Simulation summary

| Crystal | Space group | System | Theory | Result | experiment |
|---|---|---|---|---|---|
| cubic perovskite BZO | - | - | DFT (PBEsol) | volume per atom 15 Å3/atom | volume 14.73 Å³/atom (diffraction) |
| Zr₅Se₅O₃ | No. 8 | - | MACE-MPA-0 (machine-learned potential) | formation energy from the elements -2.0 eV per atom | - |
| Pd₂Bi(101̄0) | No. 189 | 13.3 Å thin film | DFT (r2SCAN) | surface energy σ 0.9 J/m^2 | - |
| dinickel germanide | No. 194 | substitutional Cd impurity at the Ge site (Cd_Ge), 1 out of 12 | DFT (r2SCAN) | lattice parameter along the a axis 4.004 Å; unit-cell parameter c 5.042 Å; mean dopant–neighbour distance over the 11 closest atoms 2.608 Å; atomic volume change ΔΩ/Ω0 1.379 % | - |